DFT results

PBEsol+DMFT predicts that CoNi5 [P2/m] has a largest persistent d-electron local moment in the paramagnet of 1.172 μB, a largest instantaneous d-shell magnetic moment of 1.720 μB and a quasiparticle mass renormalization of 2.404. rVV10 predicts that C8H8O2S2 [P-1] has a volume per atom of 10.2 Å3/atom. As measured, it has a volume of 10.90 Å³/atom (293 K, diffraction).